Crystal, Space group, Case, Theory, Remark, Result, experimental value
TlMnF₄, "P4̄3m, no. 215", -, DFT-PBEsol, -, ρ_calc 4.389 g/cc; mean distance to the closest neighbouring atom 1.957 Å; a 5.025 Å; ⟨d⟩ from the Tl site to its 4 NNs 2.504 Å, -
InGaAl₂N₄, "I4̄, no. 82", pressure: 7.5 GPa, DFT-r2SCAN, -, mean clamped-ion dielectric constant 5.068, -
tin(II) fluoride, "P4₂/mnm, no. 136", -, PET-OMat-S (machine-learned potential), -, mean atomic volume 19.8 Å³ per atom, SnF2 (P212121): volume 18.11 Å³/atom (diffraction)
Ir₂NiSi₆, "Immm, no. 71", -, DFT-PBE, -, ρ_calc 7.598 g/cc; mean distance to the closest neighbouring atom 2.394 Å; a 3.974 Å; unit-cell edge length b 5.629 Å; lattice parameter c 11.95 Å; ⟨d⟩ from the Ir site to its 8 NNs 2.468 Å, -
wurtzite InSb, P63mc, -, DFT (LDA), -, lowest q = 0 optical phonon frequency ν_opt (minus sign if imaginary) 29.49 cm^-1, -
TiZrBi₂Br₂, -, sheet, DFT-PBE, -, heat of formation -0.58 eV per atom, -
bismuth telluride chloride, "P6₃mc, no. 186", -, DFT (LDA), -, calculated E_g (direct) 0.969 eV, "band gap 0.77 eV (an absorption edge that doping may raise slightly, at 5 K, by infrared transmission, on thin flakes)"
Ge₂As₂Te₅, "P3̄m1, no. 164", (0001) plane strained biaxially by -3.6%, rev-vdW-DF2, -, a 4.003 Å; lattice parameter c 17.34 Å; ρ_calc 6.441 g/cc; mean distance to the closest neighbouring atom 2.875 Å; minimum first-shell distance around Te 2.816 Å; maximum distance from Te to its first-shell neighbors 2.999 Å, "unstrained Ge2As2Te5 (trigonal, P-3m1): a = 4.084, c = 17.01 Å, density 6.3 g/cm³ (X-ray density)"
wurtzite carborundum, -, starting prototype: wurtzite, GFN1-xTB (tight binding), -, ΔE relative to R3m 30.20 meV per atom, -
SrPdZnGe₂, "I4̄m2, no. 119", +3% axial strain along [100] at fixed cross-section, PET-OMat-S (machine-learned potential), -, strain energy E_s 5.721 meV per atom; uniaxial stress σ (positive in tension) 2.995 GPa, -
TaWN₂, "Pmm2, no. 25", (010) plane strained biaxially by +1%, DFT-r2SCAN, without LO-TO splitting, highest-frequency Γ mode without LO–TO splitting 587 cm^-1, -
TiMoGe, "P6̄2m, no. 189", -, AM05, -, DOS near E_F (about ±0.2 eV) 0.872 states/eV per atom, -
Nb₃WS₄Se₄, -, "sheet, +3% in-plane uniaxial strain perpendicular to the shortest lattice vector", DFT-r2SCAN, -, DOS near E_F (about ±0.2 eV) 0.559 states/eV per atom, -
Y₂AlN₃, "P3̄m1, no. 164", pressure: 8 GPa, DFT (LDA), doubtful: the gap is so narrow that the bands may be inverted, electron effective mass 0.24 m_0, -
ScAlN2, P4/mmm, -1.5% biaxial strain in the (100) plane, PET-MAD-S 1.6+D3(BJ) (machine-learned potential), -, mean atomic volume 9.6 Å³ per atom, -
lithium iridate, "C2/m, no. 12", [001] axis strained uniaxially by +3%, DFT-PBEsol, -, maximum site-projected spin moment 0.549 μ_B; strain energy E_s 1.228 meV per atom; uniaxial stress σ (positive in tension) 1.101 GPa, "Li2IrO3 (Fddd): ordered moment 0.47 μB (for Ir, for a moment that rotates on an ellipse, at 5.6 K, by neutron diffraction, on a powder)"
CdPbO₂, -, sheet, rev-vdW-DF2, doubtful, conduction band minimum below the vacuum level 2.76 eV, -
TaVSe₅, "I4mm, no. 107", pressure: 8 GPa, CHGNet 0.3.0 (machine-learned potential), -, mean atomic volume 22.6 Å³ per atom, -
SbNb2VO10, Pm, -, DFT-r2SCAN, -, heat of formation -2.39 eV per atom, -
WTaSe₂Te₂, "P3m1, no. 156", -, DFT-PBE, -, DOS near E_F (about ±0.4 eV) 0.417 states/eV per atom, -
cobalt digermanide, "I4/mmm, no. 139", -, DFT-PBEsol, -, ρ_calc 8.225 g/cc; mean distance to the closest neighbouring atom 2.532 Å; a 3.262 Å; lattice parameter c 7.749 Å; smallest separation between any cobalt atom and another atom 2.620 Å, CoGe2 (face-centered orthorhombic): density 7.5 g/cm³
yavapaiite-type BaMoP₂O₈, -, "biaxially strained by +2% in the (001) plane, cell otherwise fixed", DFT (LDA), -, calculated VBM–CBM gap 0.00 eV, -
CrTaN₂, "R3̄m, no. 166", -, MACE-MPA-0 (machine-learned potential), -, lowest q = 0 optical phonon frequency ν_opt (minus sign if imaginary) 31.96 cm^-1, -
TiMo, Cmmm, -, EAM (force field), doubtful: it relaxed to a cell whose proportions differ from the given one's by over 8%, bulk modulus 167 GPa, -